formula  space group  system  method  calculated direct band gap [eV]  expt.
AlN  Fm-3m  -0.8% uniaxial strain along [111]  WC  5.801  AlN (F-43m): smallest direct gap 5.93 eV (film, spectroscopic ellipsometry)